Calculated properties

| formula | symmetry | case | functional | remark | result | expt. |
|---|---|---|---|---|---|---|
| antifluorite K2PtCl6 | Fm-3m | - | PBEsol | - | theoretical band gap 1.7 eV | - |
| 1T-TaS₂ | - | 2D slab, 5 ML | LDA | - | work function 5.4 eV | TaS2 (P-3m1): work function = 5.2 eV |
| cubic CsRbKScH₆ | F4̄3m, #216 | - | PBE | - | volume 20 Å³/atom | - |
| orthorhombic RhNi₄ | Immm, #71 | - | r²SCAN+rVV10 | doubtful: it includes the strain energy of another functional's geometry | energy of formation 0.0 eV/atom | - |
| monoclinic YTaO₄(100) slab | P2₁, #4 | 15.3-Å-thick slab | HSE06@PBE | - | theoretical band gap 4.8 eV | YTaO4 (P2/c): optical gap = 5.1 eV (at an unstated temperature, from absorption and luminescence, on a powder) |
| monoclinic Pt₄S₃Se₄Te | Pm, #6 | 2D slab, 2 ML | PBE+D3(BJ) | - | theoretical band gap 0.0 eV | - |
| monoclinic In₂Ga₂Se₃Te | Pm, #6 | 2D slab, 2 ML | PBE+D3(BJ) | - | mean distance to the nearest neighbour 2.547 Å; height between the outermost atoms 13.65 Å; mean spacing of the layers 8.311 Å | - |
| orthorhombic SiGe(001) slab | Pmma, #51 | 22.0 Å thick hydrogen-passivated film | MS2 | - | theoretical band gap 1.0 eV | Si0.5Ge0.5 (alloy, amorphous): optical gap = 1.43 eV (film, hydrogenated a-Si,Ge:H, about 50 at.% Ge, magnetron sputtered, Tauc plot) |
| monoclinic InAl₄P₃As₂ | Cm, #8 | Al_As× center (site 1 of 2), simulation box of 30 atoms | SCAN | doubtful: the moment doesn't fit the electron count, so bands are partly filled on this k-mesh | net spin moment of the cell 1.545 μB; largest spin moment on one atom 0.136 μB | - |
| fluorite-type CoSi₂ | - | V_Si× center, supercell of 24 atoms, under cobalt-rich conditions | PBEsol | - | defect formation energy 2.0 eV | - |
| orthorhombic Al₂PAs | Pmn2₁, #31 | - | PBEsol | - | bulk modulus 79 GPa | - |
| orthorhombic MnNi₂Ge₂(001) slab | Cmcm, #63 | 14.4-Å-thick slab | r2SCAN | doubtful | work function 4.7 eV | - |
| HfSn4S10 | C2/m | - | PBE+D3(BJ) | - | volume 22 Å³/atom | - |
| tetragonal BaWO₄(110) slab | I4₁/amd, #141 | 11.3-Å-thick slab | r2SCAN | - | mean distance to the nearest neighbour 1.934 Å; distance between the film's outermost nuclei 10.49 Å; shortest distance between two atoms 1.777 Å | - |
| wurtzite AlP | P63mc | neutral Al vacancy, 36-atom cell | r2SCAN | doubtful: the moment doesn't fit the electron count, so bands are partly filled on this k-mesh | net spin moment of the cell 1.5 μB; largest spin moment on one atom 0.300 μB | - |
| triclinic InGaP₂N₄O₂ | P1, #1 | - | mBJ | - | mean electron mass 0.47 m_e | - |